rhombohedral Mg2CdZnO4 [R3m] by r2SCAN-L → directional harmonic mean hole mass ⟨1/mh*⟩⁻¹ 1.207 m_0
ScGaAl2N4 [P-42m], -3% uniaxial strain along [001] by DD-r2SCANH → theoretical direct gap Eg,dir 5.174 eV
monoclinic Sn2TiS6 [C2/m] by r2SCAN+rVV10 → ΔEf -0.88 eV atom⁻¹
orthorhombic V2MoO8 [Cmm2], under uniaxial strain of -1.5% in the [010] direction by GGA-PBEsol → volume 13.0 Å3/atom [experimental value: unstrained V2MoO8 (Cmm2): volume = 13.18 Å³/atom (diffraction)]
rhombohedral In2Al2As3Sb [R3m] by r²SCAN → a 4.238 Å, length of lattice vector c 41.84 Å, ρ 4.824 g/cm^3, avg. NN distance rNN 2.546 Å
cubic ScCu4Cd [F-43m], biaxially strained by +2.4% in the (110) plane, cell otherwise fixed by r2SCAN+SOC → density of states within about 0.2 eV of the Fermi energy 0.475 states/eV per atom, strain energy per atom 14.11 meV/atom, avg. in-plane stress (+ = tension) 6.199 GPa
tetragonal LaYSbC2 [I4mm] by LDA (remark: doubtful) → density of states within about 0.2 eV of the Fermi energy 0.404 states/eV per atom
tetragonal BaIn4GeSi2 [P4/mmm] by GGA-PBEsol (remark: without LO-TO splitting) → top zone-centre optical mode 359 cm⁻¹
NbCrN [P4/nmm], -1% uniaxial strain along [001] by LDA → density of states within about 0.2 eV of the Fermi energy 0.380 states/eV per atom, strain energy per atom 1.950 meV/atom, uniaxial stress σ (positive in tension) -5.482 GPa
trigonal SrZrSO6 [P312] by r²SCAN → frequency of the lowest Γ-point optical mode (negative values denote imaginary frequencies) 52.58 cm⁻¹, average high-frequency dielectric constant 3.475, zero-frequency electronic refractive index (directional average) 1.864, optical birefringence (extraordinary minus ordinary) -0.235
trigonal TiSnPtSe6 [P312], under 6 GPa by SCAN+rVV10 → volume 21.2 Å3/atom
ZnTiO3 [P-1] by r2SCAN+D3(BJ) → theoretical direct gap Eg,dir 3.682 eV [experimental value: ZnTiO3 (R-3): band gap = 3.1 eV]
orthorhombic YPdZn2Al [Imm2] by BEEF-vdW → volume 18.8 Å3/atom
monoclinic Zn2Cd2SeTe3 [C2] by HSE → theoretical direct gap Eg,dir 1.682 eV
hexagonal Mn2N [P6_3/mmc], (0001) biaxial strain, ε = +2.4% by PBEsol+DMFT → largest long-lived d-shell local moment in the paramagnetic state 0.475 μ_B, largest equal-time local magnetic moment of any d shell 2.085 μ_B, quasiparticle mass enhancement 1/Z 1.614
hexagonal MgHf4InC2 [P-6m2] by HISS → theoretical band-gap energy 0.00 eV
tetragonal MgIrZn2 [P4/mmm] by HISS → theoretical band-gap energy 0.00 eV
rhombohedral Ni4Au [R-3m], under 8 GPa by PBEsol+SOC → magnetic moment per atom 0.46 Bohr magnetons per atom
rhombohedral LaInTe2 [R3m], under uniaxial strain of -2% in the [11-20] direction by r²SCAN → volume 37.9 Å3/atom
rhombohedral In4N3Sb [R3m] by r²SCAN → density of states within about 0.2 eV of the Fermi energy 0.175 states/eV per atom
rhombohedral ZrInSeS [R3m] by GGA-PBEsol → elastic tensor component C13 16.62 GPa, elastic tensor component C33 66.26 GPa, elastic tensor component C44 14.53 GPa, direction-averaged Drude plasma frequency 3.649 eV, ωp (basal plane) 4.138 eV, unscreened plasma frequency along c 2.385 eV
tetragonal BaPdGe3 [I4mm], under 1 GPa by r²SCAN → volume 21.5 Å3/atom
orthorhombic ScAlTa2O8 [Cmmm] by GGA-PBEsol → vt (polycrystal) 3.903 km s⁻¹, Debye characteristic temperature from elastic data 581.8 K
LiCdInSe3 [Cm] by MACE-MPA-0 (machine-learned potential) → VRH shear modulus G 14.01 GPa, polycrystalline Young's modulus (Hill) 36.68 GPa, Poisson's ratio (Hill) 0.309, polycrystalline longitudinal elastic wave velocity vl 3.294 km s⁻¹, vt (polycrystal) 1.733 km s⁻¹, Debye characteristic temperature from elastic data 190.1 K
trigonal Hg3ZnS3Se [P3m1] by LDA+SOC (remark: doubtful: it includes the strain energy of another functional's geometry) → ΔEf -0.34 eV atom⁻¹
orthorhombic GaAl2Bi3 [Imm2] by r2SCAN+SOC → volume 32.4 Å3/atom
tetragonal TiVRu2Si4 [P4/mmm], in the TiVNi2Si4 lattice by r²SCAN → frequency of the lowest Γ-point optical mode (negative values denote imaginary frequencies) 103.4 cm⁻¹
Ba3SrH6Br2 [Cm] by r²SCAN (remark: doubtful) → electron band mass 0.54 m_0
BaZrS3 [C2/m] by r²SCAN → mean Zr-site bond distance (CN = 6) 2.565 Å
rhombohedral Ba2AgP [R3m] by WC → theoretical band-gap energy 0.77 eV
tetragonal ZnAl2SnAs4 [I-42m] by GGA-PBEsol → theoretical direct gap Eg,dir 0.747 eV
Sb4O7 [P-1], on the lattice of Bi4O7 by r²SCAN (remark: without LO-TO splitting) → top zone-centre optical mode 753 cm⁻¹